Calculated properties

Formula; Symmetry; Case; Theory; Remark; Volume [Å³ per atom]; measured
silver zirconium chloride Ag₂ZrCl₆; R3̄; -; vdW-DF3-opt1; -; 23.5; -
titanium rhodium arsenide TiRhAs; F4̄3m; -; SOGGA11; -; 17.1; TiRhAs (Pnma): volume = 14.88 Å³/atom (diffraction)
yttrium titanium oxide YTiO; P4/nmm; -; DFT-HSE06; -; 15.3; -
A15 Ta₃Au; -; +1% biaxial strain in the (001) plane; DFT (LDA); -; 17.2; unstrained Ta3Au (Pm-3n): volume = 17.78 Å³/atom (diffraction)
L12 TaIr₃; Pm3̄m; at 2 GPa; DFT-r2SCAN; -; 14.7; TaIr3 (Pm-3m) at ambient pressure: volume = 14.70 Å³/atom (diffraction)
ScRuNiSn; F-43m; -; MS2; -; 15.6; -
magnesium hexafluorostannate; Fm3̄m; -; DFT-r2SCAN; -; 15.2; -
Ti-Ag-Al compound Ti₂AgAl₃; P3m1; -; DFT-PBEsol; -; 16.4; -
Nb-Mn-Re compound Nb₁₀MnRe; I4/mmm; -; MACE-MPA-0 (machine-learned potential); -; 17.3; -
copper zinc tin sulfide; I4̄2m; -; CHGNet 0.3.0 (machine-learned potential); -; 20.4; Cu2ZnSnS4 (I-4): volume = 20.02 Å³/atom (293 K, diffraction)
tungsten trifluoride; C2/m; +1.6% biaxial strain in the (001) plane; rVV10; -; 12.5; -
Ti-Ta-Mo compound TiTaMo₆; Amm2; -; SevenNet-0 (machine-learned potential); -; 16.2; -
orthorhombic OsB2; Pmmn; -; PET-OMat-S (machine-learned potential); -; 9.3; volume = 9.14 Å³/atom (diffraction)
YIr2Ga2; I4/mmm; -; DFT-PBEsol; -; 17.4; -
sodium tantalum oxide Na₇TaO₆; R3; -; DFT-PBEsol; -; 13.0; -
iron(II) telluride; Fm3̄m; -; AM05; not the ground state; 19.7; FeTe (P63/mmc): volume = 17.67 Å³/atom (diffraction)